Computed values

Calculations on Pr4Ni3Ga [Pmm2] with r2SCAN meta-GGA yield a crystallographic density Dx of 7.19 g/cm^3, a decomposition energy ΔEd (compound minus competing phases) of 21 meV/atom and a N(EF) of 0.72 per eV per atom.
Calculations on Sr3Cu4Ge4 [Immm] with phonons alone in r2SCAN, at 300 K yield an electron mean free path λ at 300 K (r2SCAN) of 6.2 nm.
With r2SCAN meta-GGA, we obtain for Rh2TiSn [I4/mmm] a crystallographic density Dx of 9.96 g/cm^3, a decomposition energy ΔEd (compound minus competing phases) of -40 meV/atom, a cohesive energy per atom of 5.49 eV atom⁻¹ and a N(EF) of 0.38 per eV per atom.
With r2SCAN+U, we obtain for rhombohedral NiSn(BO3)2 [R-3, rhombohedral] an atomic volume of 9.5 Å^3/atom.
With r2SCAN+rVV10, we obtain for orthorhombic Rb2LiNbS4 [Fddd, orthorhombic] an atomic volume of 28.8 Å^3/atom. Measurements on Rb2LiNbS4 (P-1) find a volume of 27.91 Å³/atom (diffraction).
With r2SCAN with independent particles and HSE06's gap, we obtain for BaLa2ZnO5 [I4/mcm] an Abbe number (νd) of 37.4, a difference in optical absorption threshold between polarizations of 0.15 eV, an electronic contribution to the relative permittivity at the independent-particle level of 4.14, a theoretical maximum solar cell efficiency for a film 500 nm thick of 0.0 % and an absorption coefficient at 589 nm of 0.00 per μm.
Calculations on trigonal DyTiSbO6 [P312, trigonal] with r2SCAN meta-GGA yield a B0 of 166 GPa.
Calculations on tetragonal Ag2MgGeSe4 [I-4, tetragonal] with r2SCAN meta-GGA yield a modulus of elasticity in shear of 14 GPa and a tensile modulus of 39 GPa.
Calculations on monoclinic ordered Sc0.125Ga0.875N [Cm, monoclinic] with ensemble Monte Carlo (on r2SCAN's valleys corrected by HSE06) yield an average electron velocity over the first 50 nm at 300 kV/cm of 3.51 10⁷ cm/s and an electron drift velocity at 300 kV/cm of 2.38 10⁷ cm/s.
With r2SCAN meta-GGA, we obtain for BiRu2O6 [P-31m] a calculated bandgap of 0.20 eV.
Calculations on Sc2GeTe4 [R-3m] with r2SCAN with the gap of HSE06, with independent particles yield a film extinction coefficient at 193 nm of 1.61 and a film refractive index at 193 nm of 0.90.
Calculations on orthorhombic ordered Mg0.5Zn0.5S [Pna21, orthorhombic] with HSE06 hybrid DFT yield a calculated bandgap of 4.08 eV.
Calculations on orthorhombic BiRhTe [Pca21, orthorhombic] (temperature: 300) with r2SCAN+rVV10 (remark: without scattering by electrons) yield a largest principal value of the r2SCAN BTE lattice thermal conductivity tensor at 300 K of 10.86 W/m·K, a mean κ_lat at 300 K with no phonon–isotope scattering (r2SCAN phonon BTE) of 10.66 W/m·K, a r2SCAN-BTE κl ∥ a at 300 K of 10.53 W/m·K, a lattice thermal conductivity along the b axis at 300 K (BTE, r2SCAN) of 10.12 W/m·K and a lattice thermal conductivity along the c axis at 300 K (BTE, r2SCAN) of 10.86 W/m·K.
Calculations on tetragonal ordered In0.5Al0.5Te [I4/mcm, tetragonal] with r2SCAN meta-GGA yield a CBM effective mass of 0.39 m_e.
With r2SCAN meta-GGA, we obtain for kesterite Ag2ZnSnTe4 a crystallographic density Dx of 5.87 g/cm^3, a decomposition energy ΔEd (compound minus competing phases) of -11 meV/atom and a cohesive energy per atom of 2.72 eV atom⁻¹.
With r2SCAN with the coupling to phonons, we obtain for tetragonal Zr2Sb [I4/mmm, tetragonal] a γ (r2SCAN) of 5.81 mJ/(mol K²).